| crystal | symmetry | system | method | result | expt. |
|---|---|---|---|---|---|
| ordered Zr0.25Ti0.75N | C2/m | - | DFT-PBEsol | cell length a 10.07 Å; lattice parameter b 3.038 Å; length of lattice vector c 5.288 Å; interaxial angle β in the conventional cell 99.97 deg | - |
| MoTiZrSi6 | P2 | Na_{Zr} defect, 1 in 4 | DFT-PBEsol | cell length a 4.738 Å; lattice parameter b 6.604 Å; length of lattice vector c 4.762 Å; average of the 10 shortest interatomic distances from the doping site 2.729 Å; ΔV_atom/V_atom -0.035 % | - |
| Al9Nb2Ta | Immm | - | DFT-r2SCAN | cell length a 3.832 Å; lattice parameter b 8.546 Å; length of lattice vector c 11.49 Å | - |
| CdZnO2 | Pmc21 | - | DFT-PBE | cell length a 3.440 Å; lattice parameter b 6.072 Å; length of lattice vector c 5.579 Å; density 5.979 g/cm³; average nearest-neighbor distance 2.057 Å; closest atom–atom distance 1.992 Å | - |
| 9R-ZnS | R3m | - | DFT (LDA) | cell length a 3.741 Å; length of lattice vector c 27.60 Å; density 4.354 g/cm³; average nearest-neighbor distance 2.293 Å; closest atom–atom distance 2.292 Å | a = 3.82, c = 28.08 Å (9R), density = 4.13 g/cm³ (matraite (3R), calculated from cell for pure ZnS, X-ray) |
| CuSrP | P63/mmc | - | DFT-PBE | cell length a 4.140 Å; length of lattice vector c 8.557 Å; density 4.763 g/cm³; average nearest-neighbor distance 2.663 Å; closest atom–atom distance 2.390 Å | a = 4.146, c = 8.376 Å (X-ray diffraction) |
| HfSi5C4Ge2 | Pmm2 | N_{C} defect (site 1 of 4), 25% N | DFT-PBE | cell length a 3.385 Å; lattice parameter b 3.453 Å; length of lattice vector c 14.80 Å; average of the 4 shortest interatomic distances from the doping site 1.950 Å; ΔV_atom/V_atom -0.223 % | - |
| ordered Ga0.5Al0.5Sb | Cm | - | DFT (LDA) | cell length a 15.99 Å; lattice parameter b 4.300 Å; length of lattice vector c 10.26 Å | - |